1. RuTaGe [P-6m2, no. 187]: PBEsol heat of formation -0.39 eV/atom
2. LuCsO₂ [P6₃/mmc, no. 194]: r2SCAN heat of formation -2.90 eV/atom
3. AgCuTi₄ [P4/mmm, no. 123]: PBEsol heat of formation -0.11 eV/atom
4. YCoSn2 [Cmcm]: HSE06 heat of formation -0.37 eV/atom
5. CuCdGaS3 [Cm]: r2SCAN heat of formation -0.74 eV/atom
6. SnPb₂Cd₂S₅ [R3m, no. 160]: PET-OMat-S+D3(BJ) (machine-learned potential) heat of formation -0.62 eV/atom
7. rhombohedral NbKO₃ [R3m, no. 160]: r2SCAN heat of formation -2.78 eV/atom; vs measured: NbKO3 (orthorhombic perovskite, Amm2): formation enthalpy = -1336 kJ/mol (powder, 298 K, oxide melt solution calorimetry with thermochemical cycle)
8. MgSr₂Sb₂ [Cmc2₁, no. 36]: r²SCAN+rVV10 (remark: doubtful: it includes the strain energy of another functional's geometry) heat of formation -1.11 eV/atom
9. Mg3PbSe4 [Pmmm]: HSE06 heat of formation -1.13 eV/atom
10. ZnTiSc₂ [P4/mmm, no. 123]: PET-MAD-S 1.6 (machine-learned potential) heat of formation -0.13 eV/atom
11. Cd2YSnN [P4/mmm]: HSE06 (remark: doubtful: it includes the strain energy of another functional's geometry) heat of formation -0.28 eV/atom
12. AgLiNaAs [F-43m, no. 216]: LDA heat of formation -0.40 eV/atom
13. TaYSbO [P4/nmm, no. 129]: WC heat of formation -1.71 eV/atom
14. AlW₂Sb₃ [P-4m2, no. 115]: HSE06 (remark: doubtful: it includes the strain energy of another functional's geometry) heat of formation 0.33 eV/atom
15. SrRhZn [Imma]: PET-OMat-S (machine-learned potential) heat of formation -0.33 eV/atom
16. ordered BaZnSi₀.₅Sn₀.₅ [P-6m2, no. 187]: mBEEF heat of formation -0.48 eV/atom
17. Lu₂BaAs₂ [I4/mmm, no. 139]: HSE06 heat of formation -1.08 eV/atom
18. ordered Al₀.₂₅In₀.₇₅P₀.₇₅Sb₀.₂₅ [Pm, no. 6]: rSCAN (remark: doubtful: it includes the strain energy of another functional's geometry) heat of formation -0.38 eV/atom
19. Li₃PS₄ [P-43m, no. 215]: r2SCAN heat of formation -1.10 eV/atom
20. Tl₃CuP₂Te₂ [P-4m2, no. 115]: BLYP (remark: doubtful: it includes the strain energy of another functional's geometry) heat of formation 0.05 eV/atom
21. Na₂SiSeO₆ [R3, no. 146]: LDA (remark: doubtful: it includes the strain energy of another functional's geometry) heat of formation -2.01 eV/atom
22. VTaSiC₃ [P3m1, no. 156]: RPA@PBEsol (remark: doubtful: it includes the strain energy of another functional's geometry) heat of formation 0.06 eV/atom
23. HfSSe [C2/m, no. 12]: RPA@r²SCAN heat of formation -1.65 eV/atom
24. layered NbLiO₂: r2SCAN heat of formation -2.67 eV/atom
25. Cs2BaCa2Se4 [C2/m]: r2SCAN heat of formation -1.88 eV/atom
26. ZrHf₃N [Pm-3m, no. 221]: HSE06 heat of formation -0.71 eV/atom
27. AlGeTe₃ [P-31m, no. 162]: r²SCAN+rVV10+SOC heat of formation -0.29 eV/atom
28. In₂GaBAs₄ [P3m1, no. 156]: r2SCAN heat of formation -0.07 eV/atom
29. AlZnSc₂ [Pmma, no. 51]: LDA (remark: doubtful: it includes the strain energy of another functional's geometry) heat of formation -0.43 eV/atom
30. SnCdAu₂S₃Se [Cm, no. 8]: r2SCAN heat of formation -0.31 eV/atom
31. CoGe₂ [C2/m, no. 12]: mBEEF (remark: doubtful: it includes the strain energy of another functional's geometry) heat of formation -0.11 eV/atom
32. Lu₂Pd₂PBiO₂ [P4mm, no. 99]: HSE06 heat of formation -1.85 eV/atom